| crystal | space group | system | method | remark | result | observed |
|---|---|---|---|---|---|---|
| IrRbSe2 | R-3m | - | BLYP | - | hole mass (harmonic mean over directions) 0.915 m_e | - |
| P2Pd2Ta | P-3m1 | - | HSE06 | - | volume 15.6 Å³/atom | - |
| ordered Ge0.625Si0.375 | Amm2 | - | HSE06 | - | energy of formation 0.01 eV/atom | - |
| AlNbO4 | F-43m | - | PET-OMat-S (machine-learned potential) | - | volume 24.4 Å³/atom | - |
| GaInO4Zn | R3m | -1% isotropic strain within the (0001) plane | PET-OMat-S (machine-learned potential) | - | energy relative to the unstrained cell 1.970 meV/atom; mean in-plane stress, positive in tension -2.607 GPa | - |
| Sc4Sb3Se | Cmmm | - | HSE06 | - | calculated band gap 0.00 eV | - |
| SSe2Te3Zn6 | P3m1 | - | PBEsol | - | bulk modulus 57 GPa | - |
| Cl5Fr2NbSe | I4mm | uniaxial strain ε = -1.5% along [001] | HSE06 | - | calculated smallest direct gap 2.755 eV | - |
| HfIr2Sc2 | P-3m1 | uniaxial strain ε = +0.75% along [11-20] | PBEsol | - | calculated band gap 0.00 eV | - |
| PbO | Pnma | -3% biaxial strain in the (100) plane, other dimensions held | r2SCAN+rVV10 | - | calculated band gap 1.89 eV | unstrained PbO (phase not stated): band gap 2.0 eV (indirect) |
| CuGaO6Sn2 | R3 | - | MACE-MPA-0 (machine-learned potential) | - | volume 11.8 Å³/atom | - |
| antifluorite K2Se | Fm-3m | - | PBEsol | - | volume 36.9 Å³/atom | volume 37.69 Å³/atom (diffraction) |
| Co2Mo3Ni | P-6m2 | with the lattice vectors of Mo3Ru2Ni | WC | doubtful | net moment 0.20 μB/atom | - |
| ε-Ag3Sn | - | uniaxial strain ε = +1.5% along [010] | PET-MAD-S 1.6 (machine-learned potential) | - | lowest optical phonon at the zone centre (negative if imaginary) 58.42 cm⁻¹ | - |
| Ca4ClIN2 | R-3m | - | SevenNet-l3i5 (machine-learned potential) | - | energy of formation -1.41 eV/atom | - |
| LuZnGa5 | P4/mmm | - | r2SCAN+SOC | - | energy of formation -0.22 eV/atom | - |
| Ca2NaP2Rb | P4mm | - | r2SCAN | without LO-TO splitting | top optical phonon 264 cm-1 | - |
| C2RhY | Amm2 | uniaxial strain ε = -1% along [010] | r2SCAN+D3(BJ)-ATM+SOC | doubtful | mean Fermi velocity 3.630 10⁵ m/s | - |
| ZnCd2Se3 | Cc | - | r2SCAN | - | mean distance from the Zn site to its 4 nearest neighbours 2.465 Å | - |
| ottemannite (S3Sn2) | - | uniaxial strain ε = +1% along [010] | PBEsol0 | - | calculated band gap 1.91 eV | unstrained S3Sn2 (Pnma): band gap 1.1 eV (single crystal, 300 K, indirect, XPS and IPES) |
| DyFe2O6 | P-31m | - | PBEsol+SOC | - | net moment 0.03 μB/atom | - |
| ordered K0.5Rb0.5F2 | Cmmm | - | PBEsol+D3 | doubtful: it includes the strain energy of another functional's geometry | energy of mixing from RbF2 and KF2 in the I4/mmm structure 7.294 meV/atom | - |
| Ag2AsBa2Sb | P-6m2 | - | r2SCAN | - | lowest optical phonon at the zone centre (negative if imaginary) 58.89 cm⁻¹ | - |
| Ba3SrSn2Te6 | Cm | - | PBEsol | - | energy of formation -1.24 eV/atom | - |